crystal; space group; case; theory; remark; result; experiment
NbCo2Al; P4/mmm; -; AM05; -; "density of states within about 0.2 eV of the Fermi level 0.718 states/eV per atom; mean Fermi velocity 3.894 10⁵ m/s"; -
BaZrPd2Sb2; P-3m1; +3% equibiaxial strain in (0001), other strain components zero; HSE06; -; density of states within about 0.2 eV of the Fermi level 0.261 states/eV per atom; -
LaPtAlO6; P312; -3% equibiaxial strain in (10-10), other strain components zero; vdW-DF3-opt1; -; density of states within about 0.2 eV of the Fermi level 0.841 states/eV per atom; -
ZrNbSi2P2; P4mm; -; WC; -; density of states within about 0.2 eV of the Fermi level 0.248 states/eV per atom; -
Hf2FeN; R3m; -; PBEsol; -; "density of states within about 0.2 eV of the Fermi level 0.522 states/eV per atom; mean Fermi velocity 2.987 10⁵ m/s; spin polarisation near the Fermi level -7.40 %; largest spin moment on one atom 1.066 μB"; -
FeCo2Sn; P4/mmm; -1.6% biaxial strain parallel to (001); LDA; -; "density of states within about 0.2 eV of the Fermi level 1.087 states/eV per atom; mean Fermi velocity 2.155 10⁵ m/s; spin polarisation near the Fermi level -64.05 %; largest spin moment on one atom 2.752 μB"; -
LaRuC2; Cmcm; [001], [100] shear strain component = +3%; r2SCAN; -; "density of states within about 0.2 eV of the Fermi level 0.505 states/eV per atom; energy relative to the unstrained cell 4.570 meV/atom; shear stress 3.414 GPa"; -
YScSe; P4/nmm; +1.6% biaxial strain parallel to (001); LAK; -; density of states within about 0.2 eV of the Fermi level 0.744 states/eV per atom; -
Zr2NbB4; Immm; -; HSE06; -; density of states within about 0.2 eV of the Fermi level 0.271 states/eV per atom; -
Y3IrAl3SnGe; P-6; uniaxially strained by +1.5% along [11-20], zero transverse strain; HISS; -; density of states within about 0.2 eV of the Fermi level 0.202 states/eV per atom; -
fluorite-type AuIn2; -; [001], [110] shear strain component = +3.6%; HSE06; doubtful: the k-mesh, or the interpolation on it, may be too coarse; "density of states within about 0.2 eV of the Fermi level 0.306 states/eV per atom; mean Fermi velocity 13.41 10⁵ m/s"; -
Sc5CoGa4; P4/mmm; -1% biaxial strain parallel to (001); LDA (VWN); -; "density of states within about 0.2 eV of the Fermi level 0.496 states/eV per atom; spin polarisation near the Fermi level -2.35 %; largest spin moment on one atom 0.598 μB"; -
Sc4PtAu2Ga; R-3m; using the Sc4PtCu2Ga cell parameters; TM; -; density of states within about 0.2 eV of the Fermi level 0.658 states/eV per atom; -
Cr2B3; Cmcm; -; r2SCAN; -; density of states within about 0.2 eV of the Fermi level 0.584 states/eV per atom; -
MnRhAs; P-62m; parallel (FM) spin order; AM05; -; "density of states within about 0.2 eV of the Fermi level 0.488 states/eV per atom; spin polarisation near the Fermi level -68.77 %; largest spin moment on one atom 3.220 μB"; MnRhAs (hexagonal Fe2P-type, P-62m): ordered moment 3.55 μB (for Mn, 6 K, neutron diffraction)
La3Pt2CuIn3; P-62m; [0001], [1-100] shear strain component = +3%; HSE06; -; "density of states within about 0.2 eV of the Fermi level 0.472 states/eV per atom; energy relative to the unstrained cell 3.256 meV/atom; shear stress 1.472 GPa"; -